Simulation summary

Formula  Space group  Case  Method  Theoretical band-gap energy [eV]  lab value
alpha-GeSe  Pnma  sheet, 1 layer  rev-vdW-DF2  1.14  GeSe (Pnma): band gap = 1.26 eV (nanostructure, 4 layers, diffuse reflectance)
Ru$_{2}$CuAl$_{6}$  #12  -  WC  0.00  -
β-LiGaO$_{2}$  -  (100)-oriented surface, 13.5 Å slab  HSE06  3.61  LiGaO2 (Pna21): optical gap = 5.6 eV (at an unstated temperature, on a sample made by ion exchange)
In$_{2}$GaAs$_{2}$Sb  #156  (11$\bar{2}$0)-oriented surface, 6.6 Å slab  LDA  0.48  -